compound	symmetry	system	functional	remark	result	lab value
LaGdN₆H₁₂	R3̄, No. 148	-	PET-OMat, harmonic (on a structure that the potential relaxed and DFT didn't)	-	lowest optical phonon at Γ (negative if imaginary) by a learned potential 31 cm⁻¹; highest phonon at Γ without the LO shift by a learned potential 3409 cm⁻¹; lowest phonon among the waves that double the cell (negative if imaginary) by a learned potential 1 cm⁻¹; most imaginary phonon (negative, or 0 if there is none) by a learned potential 0 cm⁻¹; top of the phonon spectrum by a learned potential 3409 cm⁻¹; mean phonon frequency by a learned potential 1036 cm⁻¹	-
CuAl₂PN₄	I4̄2m, No. 121	-	r2SCANh	-	calculated least direct gap 3.84 eV; density 4.29 g/cm³	-
LiCaN	P4/nmm, No. 129	-	r²SCAN	-	bulk modulus 86 GPa	-
SrMnP₂	Amm2, No. 38	transition: Néel	r2SCAN fit to orders	-	Curie-Weiss temperature by the fit to orders -2528 K; magnon bandwidth by the fit to orders 225 meV; magnon speed by the fit to orders 44.6 km/s	-
CsNaCrF₆	F4̄3m, No. 216	-	r2SCAN+U	-	density 3.49 g/cm³; energy above competing phases 45 meV/atom	-
Pb(AsF₆)F	P1̄, No. 2	-	r²SCAN	-	volume 13.2 Å³ per atom	volume 13.17 Å³/atom (diffraction)
LuIr2	I4/mmm	-	GGA-PBE	-	calculated band gap 0.00 eV	LuIr2 (phase not stated): band gap 0 eV (a metal, no gap)
MnBe₂	Fd3̄m, No. 227	double counting: fixed, kelvin: 600	PBEsol+DMFT at 600 K with a fixed double counting, paramagnetic	-	paramagnet's gap by DMFT 0.0 eV; mass enhancement by DMFT 3.1; electronic heat capacity coefficient γ by DMFT, per formula unit 20.3 mJ/(mol K²); lasting local moment by DMFT 1.5 μB; instantaneous local moment by DMFT 2.42 μB	-
ZrMnPO	P4/nmm, No. 129	-	r2SCAN+rVV10	-	formation energy -1.91 eV per atom	-
Li₅NiN₂	P3̄m1, No. 164	-	GGA-PBE	-	volume 11.0 Å³ per atom	-
V₂(PO₄)N	Fdd2, No. 43	-	a study of an altermagnet's splitting in HSE06 (with r2SCAN+rVV10's k-mesh correction)	from a coarse k-mesh	mean altermagnetic splitting in HSE06 0.017 eV	-
joegoldsteinite (manganese thiochromite)	-	-	r2SCAN+rVV10	-	formation energy -1.11 eV per atom	-
MnB₂O₄	C222₁, No. 20	-	r2SCAN+U	-	largest atomic moment 4.14 μB; magnetisation 0.00 T	-
UTa₄Si₃	I4/mcm, No. 140	-	GGA-PBE	-	formation energy -0.20 eV per atom	-
Ra₂NdBiO₆	R3̄m, No. 166	-	r²SCAN	4f levels left out	calculated band gap 2.56 eV	-
LaLu2BiO6	P21/m	-	r²SCAN	-	magnetic moment 0.00 μB per atom	-
Lu₂O₂Te	P3̄m1, No. 164	-	r2SCAN+rVV10	-	calculated band gap 0.62 eV	-
U₅O₁₃	Pbam, No. 55	-	r2SCAN+U	-	formation energy -3.42 eV per atom	-
FeGa₂Se₄	I4̄, No. 82	-	r2SCAN+rVV10	-	shear modulus 17 GPa; Young's modulus 46 GPa	-
NiCr₂O₄ (nickel(II) chromite)	Imma, No. 74	-	r²SCAN	-	density 5.29 g/cm³; cohesive energy 5.33 eV/atom	NiCr2O4 (spinel, Fd-3m): density 5.27 g/cm³
Cs₂CuSb	Cmcm, No. 63	-	HSEsol	-	calculated least direct gap 1.91 eV; density 4.81 g/cm³; energy above competing phases -14 meV/atom	-
K2SnBr6	P-4	-	r2SCAN+rVV10	-	magnetic moment 0.00 μB per atom	-
Li₂SrBeF₆	P1, No. 1	-	HSE	-	calculated least direct gap 9.16 eV; density 3.07 g/cm³; energy above competing phases 64 meV/atom	-
TlAlI4	P21/c	-	HSEsol	-	magnetic moment 0.00 μB per atom	-
TmIn₂Sn	P4/mmm, No. 123	-	GGA-PBEsol	-	energy to lift an f electron into the empty bands, in the Hubbard-I limit 5.4 eV	-
Y₃Co₂Ge₃	Cmcm, No. 63	-	r²SCAN	-	calculated band gap 0.00 eV	-
AgAu₃Sn	P2₁3, No. 198	-	r²SCAN	-	magnetic moment 0.00 μB per atom	-
Sr₂LaN₂	P6₃/mmc, No. 194	-	r2SCAN+rVV10	-	volume 24.9 Å³ per atom	-
LuMnRh2	Fm-3m	-	r²SCAN	-	density 11.13 g/cm³; energy above competing phases -4 meV/atom; cohesive energy 5.34 eV/atom; states at Fermi level 0.50 per eV per atom	-
K2NiF4-type calcium orthosilicate	-	-	HSE	-	calculated least direct gap 6.94 eV	-
CsRb₂Au₇	Amm2, No. 38	-	r²SCAN	-	formation energy -0.31 eV per atom	-
scheelite hafnium germanate	-	-	r²SCAN	-	volume 10.3 Å³ per atom	volume 10.34 Å³/atom (diffraction)